Simulation summary

| crystal | space group | system | method | remark | theoretical bandgap energy [eV] | lab value |
|---|---|---|---|---|---|---|
| W2Mo2S7Te | P3m1 | +2.25% biaxial strain in the (0001) plane, other dimensions held | r2SCAN+rVV10 | - | 0.00 | - |
| AuGa₃ | P6₃/mmc | - | PBE+D3(BJ) | - | 0.00 | - |
| Cd3PAs | Pmm2 | on the lattice of Cd3PSb | PBEsol | - | 0.00 | - |
| La₅AlO₉ | R3 | - | HSE06 | - | 5.51 | - |
| HfZr3S8 | P-4m2 | - | PBEsol | - | 0.74 | - |
| In₄SbP₃ | P4̄3m | same cell size and shape as In₄SbAs₃ | PBE+D3(BJ) | - | 0.00 | - |
| In₂GeSiO₇ | Cm | ε_biax = +3.6% in the (001) plane | HSE06@PBE | - | 3.90 | - |
| HfSiO₄ | F4̄3m | same cell size and shape as TiSiO₄ | LDA | - | 4.84 | unstrained HfSiO4 (amorphous): band gap 6.0 eV |
| BaPbTiSnO₆ | F4̄3m | - | GW (G0W0@PBE) | - | 3.84 | - |
| SbB₅N₆ | Amm2 | - | HSE06 | doubtful: the step to a band edge, which was taken from another method's bands, may not hold here | 0.37 | - |
| orthorhombic KNbO₃ | - | - | GW (G0W0@LDA) | - | 3.37 | - |
| cubic ZrO₂ | - | - | r2SCAN | - | 3.87 | band gap 5.8 eV (cubic fluorite, indirect) |
| Sb₂Te₃ | R3̄m | under 6 GPa | HSE06 | - | 0.00 | Sb2Te3 (tetradymite, R-3m) at ambient pressure: band gap 0.3 eV (298 K) |
| Ti5C2N3 | I4/mmm | - | LDA | - | 0.00 | - |
| CsCl-type ZrNi | - | - | revTPSS | - | 0.00 | ZrNi (CrB type, Cmcm): band gap 0 eV (a metal, no gap) |
| Mo2Se3Te | P3m1 | -1% biaxial strain in the (0001) plane | GW (G0W0@PBE) | - | 1.00 | Mo2Se3Te (alloy, P63/mmc): optical gap 1.42 eV (1 layer, photoluminescence peak) |
| zinc-blende BP | F4̄3m | -1.5% [111] uniaxial strain | GFN1-xTB (tight binding) | - | 1.98 | unstrained BP (F-43m): band gap 2.0 eV (298 K) |
| Ag₂TaNbO₆ | Cm | - | HSE06@PBE | - | 3.36 | - |
| InGaAl2O6 | R3 | at 7.5 GPa | GW (G0W0@PBE) | - | 5.56 | - |
| GeSnO₃ | Pm3̄m | - | RPBE | - | 1.90 | - |
| KYHf2O6 | P4/mmm | on the lattice of KLaHf2O6 | PBE | - | 3.09 | - |
| HfSi₃O₈ | P3m1 | same cell size and shape as GeSi₃O₈ | HSE06@PBE | - | 6.27 | - |
| TiVSi₄ | F222 | under 1.5 GPa | PBE | - | 0.00 | - |
| wurtzite GaN | - | - | GW (G0W0@PBE) | - | 2.92 | band gap 3.44 eV (wurtzite, 300 K) |
| scheelite-type CaMoO4 | I41/a | - | GW (G0W0@PBE) | - | 5.36 | band gap 3.79 eV (tetragonal scheelite, powder, UV-vis diffuse reflectance) |
| LaP₅ | P2₁/m | ε_biax = -0.75% in the (001) plane | PBE+D3(BJ) | doubtful: this method may have relaxed the cell to another structure than the given one | 0.00 | - |
| SiGe | Cm | - | PBE | - | 0.52 | Si0.5Ge0.5 (alloy, amorphous): optical gap 1.43 eV (film, hydrogenated a-Si,Ge:H, about 50 at.% Ge, magnetron sputtered, Tauc plot) |
| YCl₃ | P6₃/m | under 2 GPa | HSE06@PBE | - | 5.58 | - |
| HfS2 | Fd-3m | +1% biaxial strain in the (111) plane | PBE | - | 0.66 | unstrained HfS2 (hexagonal): band gap 2.0 eV (indirect) |
| AuCNS | P6₃mc | - | GW (G0W0@PBE) | - | 1.90 | - |
| CdZnO₂ | P3m1 | ε_biax = -1.5% in the (0001) plane | HSE06 | - | 1.43 | - |
| Pb2YInTe5 | P21 | - | HSE06@PBE | - | 1.71 | - |